Q: What does r2SCAN give for KLaRuO4 in I4mm (biaxially strained by +1.5% in the (001) plane)?
A: The volume is 13.8 Å³/atom.

Task: estimate the LDA result for NaZnHCl2 in Pmmm.
Answer: volume 16.1 Å³/atom

Q: What does PBE+U give for Ti2GeO6 in C222?
A: The volume is 19.6 Å³/atom.

Experiment gives HfZn2 (Fd-3m) a volume of 16.34 Å³/atom (diffraction).
Task: estimate the PBE result for C15 HfZn2 in Fd-3m.
Answer: volume 16.3 Å³/atom

Task: estimate the LDA result for ordered HgSe0.4Te0.6 in R-3m.
Answer: volume 24.8 Å³/atom

Q: What does PBE give for In6NP5 in C222?
A: The volume is 24.4 Å³/atom.

Q: What does SevenNet-l3i5 (machine-learned potential) give for PdNiAg2Sn4 in P-3m1?
A: The volume is 21.5 Å³/atom.

Task: estimate the revPBE result for NbTaC2 in P4/mmm.
Answer: volume 11.3 Å³/atom

Q: What does PET-MAD-S 1.6 (machine-learned potential) give for YH2F in P4/mmm (at 3 gigapascals)?
A: The volume is 18.5 Å³/atom.

Experimentally, unstrained TaPO5 (P21/c) has a volume of 14.08 Å³/atom (diffraction).
Q: What does CHGNet 0.3.0 (machine-learned potential) give for TaPO5 in C2/c (biaxially strained by -2.4% in the (100) plane)?
A: The volume is 13.0 Å³/atom.

Q: What does LDA give for Cd5ZnS5Se in P2?
A: The volume is 23.8 Å³/atom.

Task: estimate the PET-OMAD-S (machine-learned potential) result for ordered GaTe0.5Se0.5 in Fmmm (biaxially strained by -1% in the (001) plane).
Answer: volume 24.1 Å³/atom

As measured, FeAs (Pnma) has a volume of 13.81 Å³/atom (diffraction).
Task: estimate the PBE result for MnP-type iron arsenide in Pnma.
Answer: volume 13.5 Å³/atom

Measurements on unstrained LaCuOS (P4/nmm) find a volume of 17.00 Å³/atom (diffraction).
Task: estimate the PET-MAD-S 1.6 (machine-learned potential) result for lanthanum copper oxysulfide in P4/nmm (under uniaxial strain of +3% in the [110] direction).
Answer: volume 16.9 Å³/atom

Task: estimate the PBE result for Y3ScCu4 in Im-3m (biaxially strained by +1.5% in the (001) plane).
Answer: volume 20.5 Å³/atom

Task: estimate the PBE result for TiTaSi4 in F222.
Answer: volume 14.5 Å³/atom

Q: What does LDA give for V6SbN2 in P312?
A: The volume is 12.7 Å³/atom.

Q: What does PET-OMAD-S+D3(BJ) (machine-learned potential) give for ordered MoS0.25Se1.75 in Cm?
A: The volume is 18.4 Å³/atom.

Task: estimate the PBE result for VMoN2 in P-6m2.
Answer: volume 9.4 Å³/atom

Q: What does PBE give for Ti6AgAu in P4/mmm (P4/mmm-ordered, unlike-pair fraction 67%)?
A: The volume is 17.0 Å³/atom.

Task: estimate the MACE-MPA-0 (machine-learned potential) result for ordered BaHg0.5Zn0.5O2 in P2.
Answer: volume 19.3 Å³/atom

Q: What does EAM (force field) give for TaW in Cmmm (under uniaxial strain of -2.25% in the [001] direction)?
A: The volume is 16.6 Å³/atom.

Measurements on unstrained NbAs (I41md) find a volume of 17.39 Å³/atom (diffraction).
Q: What does PBEsol give for NbAs in I41md (-2.4% biaxial strain in the (001) plane)?
A: The volume is 16.8 Å³/atom.

Measurements on SiO2 (C2221) find a volume of 15.08 Å³/atom (diffraction).
Task: estimate the WC result for silica in C2221.
Answer: volume 15.6 Å³/atom